With SCAN+rVV10, we obtain for ordered Mo$_{0.25}$W$_{0.75}$ [Immm, #71] (-1% biaxial strain parallel to (010)) an atomic volume of 15.4 Å^3/atom.
Calculations on Ti$_5$MoAu$_2$ [P$\bar{4}$m2, #115] with r2SCAN+D3(BJ)-ATM yield an atomic volume of 16.1 Å^3/atom.
With PBEsol, we obtain for MgHf$_4$InN$_2$ [P$\bar{6}$m2, #187] (using the MgTi$_4$InN$_2$ cell parameters) a 300 K lattice-scattering resistivity in the basal plane of 29.64 uOhm cm, a ρ$_{ph}$(300 K) along c of 56.50 uOhm cm, an electron-phonon coupling constant λ of 0.428 and an electronic MFP λ$_e$ (T = 300 K) of 7.809 nm.
Calculations on Mg$_2$YSi$_2$ [P4/mmm, #123] (+0.8% biaxial strain parallel to (001)) with mBEEF yield an atomic volume of 20.2 Å^3/atom.
With rVV10, we obtain for HfZrS$_2$Te$_2$ [P$\bar{3}$m1, #164] (+0.5% biaxial strain parallel to (0001)) a minimum optical phonon frequency ω$_{min}$ at the Γ point (imaginary modes negative) of 25.39 cm-1.
Calculations on Ba$_3$CaFe$_2$O$_9$ [P$\bar{3}$m1, #164] with LDA yield a maximum local spin moment of 2.117 μB.
Calculations on BaSrW2O8 [I-4m2] with HSE06 yield a theoretical band gap of 6.12 eV.
With HSE06, we obtain for ε1-Cu$_3$Ge a D(E) averaged from about 0.2 eV below to about 0.2 eV above E$_F$ of 0.204 states/eV per atom.
Calculations on NaCrTiS$_4$ [Cm, #8] (under an applied pressure of 5 GPa) with PBEsol yield a minimum optical phonon frequency ω$_{min}$ at the Γ point (imaginary modes negative) of 98.56 cm-1.
With HSE06, we obtain for CuAgCdSiSe$_2$Te$_2$ [P1, #1] an atomic volume of 26.9 Å^3/atom.
Calculations on VPd$_3$ [Pm$\bar{3}$m, #221] with MEAM (force field) (remark: not the ground state) yield a bulk modulus of 221 GPa. In the lab, VPd3 (I4/mmm) shows a bulk modulus of 180.3 GPa (ultrasonic sound velocities at 10 MHz).
With HSE06, we obtain for RuPdSi$_2$ [P4/mmm, #123] (remark: doubtful: it includes the strain energy of another functional's geometry) a formation energy of -0.52 eV per atom.
With DD-r2SCANH, we obtain for HfSeH2 [R3m] (-2.25% biaxial strain in the (0001) plane, other dimensions held) a theoretical band gap of 0.98 eV.
With M05, we obtain for zinc-blende GaSb [F-43m] (-3% biaxial strain in the (110) plane) a theoretical band gap of 1.55 eV. When unstrained GaSb (zinc blende, F-43m) is measured, the band gap is 0.81 eV (0 K, temperature-dependent photoluminescence).
With LDA, we obtain for Ni$_2$AuAg [Fm$\bar{3}$m, #225] a D(E) averaged from about 0.2 eV below to about 0.2 eV above E$_F$ of 1.425 states/eV per atom, a ⟨v$_F$⟩ of 1.873 10⁵ m/s, a spin polarization around the Fermi energy of -22.25 %, a Voigt–Reuss–Hill shear modulus of 46.89 GPa, a modulus of elasticity (Hill average) of 130.4 GPa and an elastic stiffness c11 of 211.2 GPa.
With PET-OMat-S (machine-learned potential), we obtain for Ca$_3$MgCu$_2$ [P4/mmm, #123] (+1% biaxial strain parallel to (100)) (remark: without LO-TO splitting) a highest optical phonon frequency at Γ of 191 cm-1.